First-principles data

Co3RuSi4 (space group R3, No. 146), -1.5% isotropic strain within the (0001) plane by GGA-PBE -> strain component in the direction normal to (0001) 1.215 %
niobium(V) oxide (space group Pbam, No. 55) by r²SCAN -> energy relative to the I4/mmm phase -72.98 meV per atom
PbSnBa2O6 (space group Fm-3m, No. 225), -1% isotropic strain within the (001) plane by GGA-PBE -> lowest optical-branch frequency at the BZ center (negative for an imaginary mode) -140.7 cm^-1
rock salt rubidium bromide, +3% isotropic strain within the (110) plane by GGA-PBE -> lowest optical-branch frequency at the BZ center (negative for an imaginary mode) 57.69 cm^-1, average high-frequency dielectric constant 2.417, direction-averaged n(0) 1.555; vs measured: unstrained RbBr (Fm-3m): electronic permittivity = 2.3, refractive index = 1.544 (at 750 nm)
ZnBe5O6 (space group Cm, No. 8) by GGA-PBE -> mean atomic volume 7.8 Å³/atom
Ga2AlIn3N6 (space group P31m, No. 157), +3% [0001] uniaxial strain by GGA-PBEsol -> mean transverse normal strain -0.709 %
ferrous iodide, 2D slab, biaxial in-plane strain ε = -1.2% by GGA-PBE -> net spin moment 1.33 μB per atom
Pt3Pd4NiSi8 (space group Pm), at 3 GPa by LDA -> mean atomic volume 14.0 Å³/atom
Au3In4P7 (space group R3m, No. 160) by MS2 -> density of electronic states g(E) within roughly 0.4 eV on either side of the Fermi level 0.423 states/eV per atom
titanium(II) sulfide (space group P63/mmc, No. 194), +2.25% isotropic strain within the (0001) plane by LDA -> strain component in the direction normal to (0001) -1.597 %
Bi2Te3 (space group R-3m) by revPBE+D3(BJ) -> K_0 41 GPa; vs measured: bulk modulus = 37.4 GPa (at room temperature)
titanium arsenide (space group P63/mmc, No. 194) by GGA-PBEsol -> density of electronic states g(E) within roughly 0.2 eV on either side of the Fermi level 0.422 states/eV per atom
Pd7Pt7Li2 (space group Cm, No. 8), +0.8% isotropic strain within the (010) plane by GGA-PBE -> maximum first-shell bond length around lithium 2.827 Å, strain component in the direction normal to (010) -0.633 %
Pt3PdSi4 (space group Pm) by LDA -> E_f -0.69 eV per atom
α-iron(II) sulfate, antiferromagnetic order between adjacent (010) planes by GGA-PBE -> mean atomic volume 12.1 Å³/atom; vs measured: FeSO4 (Pnma): volume = 11.81 Å³/atom (293 K, diffraction)
InGa5As6 (space group P3m1), -1% uniaxial strain along [0001] by r²SCAN (remark: without LO-TO splitting) -> ω_max(Γ) 282 cm^-1
CaCd2 (space group P6/mmm) by rev-vdW-DF2 -> density of electronic states g(E) within roughly 0.4 eV on either side of the Fermi level 0.570 states/eV per atom
Mg2Pt (space group Fm-3m, No. 225), in the PtIn2 lattice by PET-OMat-S (machine-learned potential) (remark: without LO-TO splitting) -> ω_max(Γ) 233 cm^-1
beta-quartz silicon dioxide, +2% isotropic strain within the (10-10) plane by GGA-PBE -> calculated energy gap 5.42 eV; vs measured: unstrained SiO2 (P3221): optical gap = 9.65 eV (low-loss EELS onset)
hcp scandium (space group P63/mmc, No. 194) by GGA-PBE (remark: without LO-TO splitting) -> ω_max(Γ) 228 cm^-1; vs measured: highest zone-centre phonon = 230.5 cm⁻¹ (inelastic neutron scattering)
ordered Ba0.5Sr0.5O (space group R-3m, No. 166), -2.4% isotropic strain within the (11-20) plane by rigid-ion Morse (force field) -> mean atomic volume 18.3 Å³/atom
6H-SiC (space group P63mc) by GGA-PBEsol -> length of lattice vector a 3.081 Å, cell length c 15.12 Å, ρ 3.216 g/cm3, mean nearest-neighbour distance 1.886 Å, shortest Si–X distance (X any atom) 1.885 Å; vs measured: a = 3.08, c = 15.1 Å (α, 298 K), density = 3.21 g/cm³ (6H, calculated from cell, X-ray)
Ge2HfN4 (space group Pm, No. 6), +4.5% isotropic strain within the (010) plane by HSE06@PBE -> calculated E_g^dir 2.212 eV
WTi4C5 (space group R-3m, No. 166), +0.8% isotropic strain within the (0001) plane by MACE-MPA-0 (machine-learned potential) -> mean atomic volume 10.3 Å³/atom